Simulation summary

[PET-OMat-S+D3(BJ) (machine-learned potential)] CuPt-ordered InGaP2 (R3m), +1% biaxial strain in the (10-10) plane: mean atomic volume = 23.1 Å^3/atom
[PET-MAD-S 1.6 (machine-learned potential)] tetragonal BaGa₂SiN₄ (No. 121): mean atomic volume = 12.9 Å^3/atom
[PBEsol+D3(BJ)] I2Cl (P1): mean atomic volume = 33.7 Å^3/atom
[r2SCAN meta-GGA] tetragonal Ti₃Mn₂Fe (No. 123) (remark: doubtful): mean atomic volume = 13.6 Å^3/atom
[HSE06 hybrid DFT] monoclinic Nb₈NiRu₃ (No. 12): mean atomic volume = 16.2 Å^3/atom
[r2SCAN meta-GGA] tetragonal TaAg₂Cu₃ (No. 99), pressure: 8 GPa: mean atomic volume = 13.8 Å^3/atom
[HSE06 hybrid DFT] TiHfTaGe6 (P2), at 3 GPa: mean atomic volume = 16.0 Å^3/atom
[vdW-DF-C09] ScGaAlN3 (I4mm), +0.8% uniaxial strain along [001]: mean atomic volume = 9.9 Å^3/atom
[HSE12] antiperovskite Sr3SnO (Pm-3m), -1.6% uniaxial strain along [001]: mean atomic volume = 26.8 Å^3/atom
[vdW-DF2] Au3SF2 (Immm), +1.6% uniaxial strain along [100]: mean atomic volume = 19.1 Å^3/atom
[PET-OMAD-S+D3(BJ) (machine-learned potential)] AgCuCdGeS4 (I-4): mean atomic volume = 20.1 Å^3/atom
[DFT (PBEsol)] SrAg2GaSi (I4mm): mean atomic volume = 20.3 Å^3/atom
[MACE-MPA-0 (machine-learned potential)] ZrNi5 (Cmmm): mean atomic volume = 12.5 Å^3/atom
[r2SCAN meta-GGA] rhombohedral tellurium trioxide (TeO₃) (No. 167): mean atomic volume = 11.5 Å^3/atom [experiment: volume 11.35 Å³/atom (diffraction)]
[rVV10] Mo3WTe8 (P-6m2): mean atomic volume = 28.9 Å^3/atom
[MACE-MPA-0 (machine-learned potential)] LaTaTe4 (Cmc21): mean atomic volume = 32.3 Å^3/atom
[optB86b-vdW] kawazulite (Bi₂Te₂Se), uniaxial strain ε = +3% along [11̄00]: mean atomic volume = 32.9 Å^3/atom
[HSE03] PtPd2 (Cmcm) (remark: doubtful: it relaxed to a cell whose proportions differ from the given one's by over 8%): mean atomic volume = 15.0 Å^3/atom
[HISS] tetragonal ScRuCo₂C (No. 123) (remark: doubtful): mean atomic volume = 12.4 Å^3/atom
[DFT (PBEsol)] cubic MgHfPd₂ (No. 225), (111) plane strained biaxially by +2%: mean atomic volume = 17.1 Å^3/atom
[r2SCAN meta-GGA] IrRhPt4Al6 (I4/mmm): mean atomic volume = 14.2 Å^3/atom
[GFN1-xTB (tight binding)] monoclinic Nb₆Cr (No. 12), uniaxial strain ε = +0.5% along [100]: mean atomic volume = 17.5 Å^3/atom
[DFT (PBEsol)] cubic HfRuFe₄ (No. 216): mean atomic volume = 12.7 Å^3/atom
[DFT (PBEsol)] CdZn3O4 (Pmm2): mean atomic volume = 12.7 Å^3/atom
[r2SCAN meta-GGA] cubic Y₃GaN (No. 221): mean atomic volume = 21.3 Å^3/atom
[r2SCAN meta-GGA] monoclinic Au₃Ag₂ (No. 12), pressure: 2 GPa: mean atomic volume = 17.2 Å^3/atom
[HSE06 hybrid DFT] trigonal Mg₆Pd₂Ga (No. 164): mean atomic volume = 18.3 Å^3/atom
[SevenNet-l3i5 (machine-learned potential)] monoclinic Be₅NbO₆ (No. 12): mean atomic volume = 8.1 Å^3/atom
[WC] MgScNO (P4/mmm): mean atomic volume = 10.6 Å^3/atom
[SevenNet-0 (machine-learned potential)] cubic Mg₆TiO₈ (No. 225), uniaxial strain ε = +1.5% along [001]: mean atomic volume = 10.4 Å^3/atom
[DFT (PBEsol)] monoclinic Mo₃Ni₂ (No. 12): mean atomic volume = 13.3 Å^3/atom
[PET-MAD-S 1.6 (machine-learned potential)] trigonal TiV₃In₂C₂ (No. 156): mean atomic volume = 13.7 Å^3/atom